Simulation summary

Within HSE, a neutral Sn vacancy in a sheet of ZrSnSe4 (36-atom cell) is found to have a valence band maximum below the vacuum level of 6.52 eV.
Within r²SCAN, trigonal Te (0001) (6.0-Å-thick slab) is found to have an EA of 5.35 eV. When Te (P3121) is measured, the electron affinity is 4.6 eV.
Within PBE0@PBE, monoclinic InGa2Al2As5 (010) in Cm (8.2-Å-thick slab) is found to have an EA of 3.41 eV.
A substitutional S impurity at the P site in hexagonal MoP in P6_3/mmc (doped with 25% sulfur) was studied in GGA-PBEsol, where its average DOS within approximately ±0.4 eV of the Fermi level equals 0.437 states/eV per atom.
vacancy-ordered double perovskite Cs2PbCl6 (111) (6.3-Å-thick slab) was studied in RPBE+D3(BJ), where its EA equals 5.21 eV.
Within GGA-PBEsol, trigonal Si2CGe in P3m1 is found to have a cell volume per atom of 15.1 Å³/atom.
Within DFT-LDA, orthorhombic LiLa4CuO8 in Cmmm is found to have a lattice constant a of 5.177 Å, a cell length b of 12.99 Å and a c-axis lattice parameter of 5.170 Å. When it is measured, a = 5.251, b = 13.154, c = 5.252 Å (diffraction, on the paper's own axes).
Within GGA-PBE, monoclinic SnSiO4 in C2 (remark: doubtful) is found to have a directionally averaged hole effective mass (harmonic mean) of 2.274 m0.